First-principles data

With r²SCAN, we obtain for filled skutterudite Fe4P12Yb an average volume per atom of 13.8 Å³ per atom. With r²SCAN, we obtain for wolframite-type gallium niobate an average volume per atom of 10.6 Å³ per atom. Measurements on GaNbO4 (C2) find a volume of 12.59 Å³/atom (diffraction). Calculations on BaCr2O14P4 [P-1] with r2SCAN+U yield an average volume per atom of 13.2 Å³ per atom. With r2SCAN+U, we obtain for F7MnTlZr [Cmcm] an average volume per atom of 15.2 Å³ per atom. In the lab, F7MnTlZr (P21/m) shows a volume of 15.17 Å³/atom (293 K, diffraction). Calculations on B2Ce3N3Ni2 [I4/mmm] with r²SCAN yield an average volume per atom of 12.9 Å³ per atom. When it is measured, the volume is 13.01 Å³/atom (diffraction). With r2SCAN+U, we obtain for CoKO2 [P4/nmm] an average volume per atom of 14.3 Å³ per atom. When CoKO2 (P4/nmm) is measured, the volume is 14.36 Å³/atom (diffraction). Calculations on Cs2NaSmCl6 [Fm-3m] with r2SCAN+rVV10 yield an average volume per atom of 31.0 Å³ per atom. With r²SCAN, we obtain for CrMo2S4 [C2/c] an average volume per atom of 16.6 Å³ per atom. Experiment gives CrMo2S4 (Cc) a volume of 16.10 Å³/atom (diffraction).